triclinic Al2In2Li4Se3S5 (P1) by PBEsol -> ΔHf -1.1 eV per atom
trigonal CuCoAlIr (P3m1) by r2SCAN -> ΔHf -0.1 eV per atom
monoclinic ZnCu2SiO4 (C2/m) by r2SCAN -> ΔHf -1.6 eV per atom
SrCd2Sb2 (P-3m1) by PBEsol -> ΔHf -0.5 eV per atom
rhombohedral Ni2Te3 (R-3) by r²SCAN+rVV10 -> ΔHf -0.2 eV per atom
hexagonal PdS (P6_3/mmc) by MACE-MPA-0 (machine-learned potential) -> ΔHf -0.2 eV per atom; vs experiment: PdS (P42/m): formation enthalpy = -75 kJ/mol (298 K, thermochemical tables)
tetragonal HgCuNaSiS4 (I-4) by mBEEF -> ΔHf -0.7 eV per atom
rhombohedral HgPb3S3Se (R3m) by r2SCAN -> ΔHf -0.5 eV per atom
Ta2MnFeIr2Al2 (P-4m2) by MACE-MPA-0 (machine-learned potential) -> ΔHf -0.6 eV per atom
monoclinic LiYBaTe3 (P2_1/m) by PBEsol -> ΔHf -1.5 eV per atom
monoclinic Pd10VHf (C2/m) by BEEF-vdW (remark: doubtful) -> ΔHf -0.4 eV per atom
rhombohedral SnCd4Se5 (R-3m) by PBEsol -> ΔHf -0.5 eV per atom
Fe2CuAlC (P4/mmm) by r2SCAN (remark: doubtful) -> ΔHf 0.1 eV per atom
tetragonal Sn2TeO5 (P-42_1c) by PBEsol -> ΔHf -1.1 eV per atom
trigonal Hg2Pd4Mg3 (P-3m1) by PBEsol -> ΔHf -0.5 eV per atom
Ge5S4Se6 (P3m1) by HSE06+D3(BJ) (remark: doubtful: it includes the strain energy of another functional's geometry) -> ΔHf -0.2 eV per atom